Simulation summary

When Na2UO4 (Cmmm) is calculated with r²SCAN, the formation energy is -2.76 eV per atom. As measured, Na2UO4 (β) has a formation enthalpy of -1884.6 kJ/mol (298.15 K, solution calorimetry).

We ran r²SCAN+rVV10 on tetragonal KOH·2H2O (P4mm) and found that its net magnetic moment is 0.00 μB per atom.

We ran r²SCAN+rVV10 on tetragonal BaLa2ZnS5 (I4/mcm) and found that its density is 4.93 g/cm³, its energy above competing phases is -24 meV/atom and its cohesive energy is 5.29 eV/atom.

When LaGaO3 (Pm-3m) is calculated with r²SCAN, the volume is 11.7 Å³ per atom. When LaGaO3 (Pnma) is measured, the volume is 11.78 Å³/atom (diffraction).

We ran r²SCAN on tetragonal KIr2B2 (I4/mmm) and found that its volume is 18.2 Å³ per atom.

We ran r²SCAN on rhombohedral TmAg4Al (R3m) (remark: 4f moments left out) and found that its net magnetic moment is 0.00 μB per atom.

We ran HSE06 on CsNbF6 (Fm-3m) and found that its net magnetic moment is 0.00 μB per atom.

We ran r²SCAN+rVV10 on Y7Rh5Te8 (Amm2) and found that its net magnetic moment is 0.00 μB per atom.

When monoclinic LuRuO4 (Cm) is calculated with r²SCAN, the theoretical least direct gap is 0.84 eV.

When α-Na2MgPb is calculated with GGA-PBE, the density is 3.91 g/cm³, the energy above competing phases is -28 meV/atom, the cohesive energy is 1.80 eV/atom and the states at Fermi level is 0.05 per eV per atom.

When monoclinic CaLu2Ag2S5 (Cm) is calculated with r²SCAN, the volume is 21.4 Å³ per atom.

We ran r²SCAN+U on orthorhombic SrLaNiO4 (Cmmm) and found that its density is 6.35 g/cm³ and its energy above competing phases is -15 meV/atom.

When trigonal Rb2LiMoCl6 (P-3m1) is calculated with r²SCAN+U+rVV10, the density is 3.17 g/cm³ and the energy above competing phases is -23 meV/atom.

When YHSe (P-6m2) is calculated with HSE06, the theoretical least direct gap is 2.73 eV, the density is 5.66 g/cm³ and the energy above competing phases is -91 meV/atom.

When tetragonal K2TlAc3Se6 (I4_1/amd) is calculated with r²SCAN+rVV10, the volume is 33.0 Å³ per atom.

We ran r²SCAN on trigonal ZrBe2Si2 (P-3m1) and found that its volume is 14.8 Å³ per atom.

When orthorhombic TiVMn (Imma) (double counting: fixed, kelvin: 600) is calculated with PBEsol+DMFT at 600 K with a fixed double counting, paramagnetic, the paramagnet's gap by DMFT is 0.0 eV, the mass enhancement by DMFT is 1.3, the electronic heat capacity coefficient γ by DMFT, per formula unit is 6.5 mJ/(mol K²), the paramagnet's largest lasting local moment along one axis by DMFT is 0.3 μB and the largest instantaneous local moment along one axis by DMFT is 2.11 μB.

We ran r²SCAN on orthorhombic NaPdPt (Imma) and found that its net magnetic moment is 0.00 μB per atom.

When tetragonal MgCdSi2As4 (I-4) is calculated with HSEsol, the formation energy is -0.30 eV per atom.

We ran r²SCAN+rVV10 on monoclinic VI2Br (C2/m) and found that its density is 4.84 g/cm³, its energy above competing phases is 6 meV/atom and its cohesive energy is 3.18 eV/atom.

We ran HSE06 on monoclinic SrTaO2N (Cc) and found that its formation energy is -2.49 eV per atom.

We ran HSEsol on orthorhombic Cs2Sb3 (Fmmm) and found that its net magnetic moment is 0.00 μB per atom.

We ran r²SCAN on rhombohedral FeSiS3 (R3c) and found that its density is 4.02 g/cm³, its energy above competing phases is 224 meV/atom and its cohesive energy is 4.09 eV/atom.

When triclinic GaH2Br5 (P1) is calculated with DD-r²SCANH with spin-orbit coupling, the excess of the least direct gap over the band gap by DD-r2SCANH is 0.00 eV.

When hexagonal Re2Fe3Si (P6_3/mmc) is calculated with r²SCAN, the bulk modulus is 252 GPa.

We ran GGA-PBE on hexagonal V3Mn3B2C (P-62m) and found that its net magnetic moment is 0.00 μB per atom.

When rhombohedral Cr2V3Se6 (R3) is calculated with r²SCAN, the formation energy is -0.95 eV per atom.

We ran r²SCAN on monoclinic CsRbSi2 (C2/c) and found that its volume is 37.5 Å³ per atom.

When hexagonal NaBaCd4 (P6_3mc) is calculated with r²SCAN, the volume is 27.4 Å³ per atom.

We ran r²SCAN on orthorhombic Na3Ba2Os2O12 (Pmm2) and found that its density is 5.39 g/cm³, its cohesive energy is 4.71 eV/atom and its states at Fermi level is 0.696 per eV per atom.

When tetragonal Lu4HfTl3 (I4/mcm) is calculated with r²SCAN, the shear modulus is 37 GPa and the Young's modulus is 94 GPa.

When orthorhombic SrAuIn (Pnma) is calculated with GGA-PBE, the net magnetic moment is 0.00 μB per atom.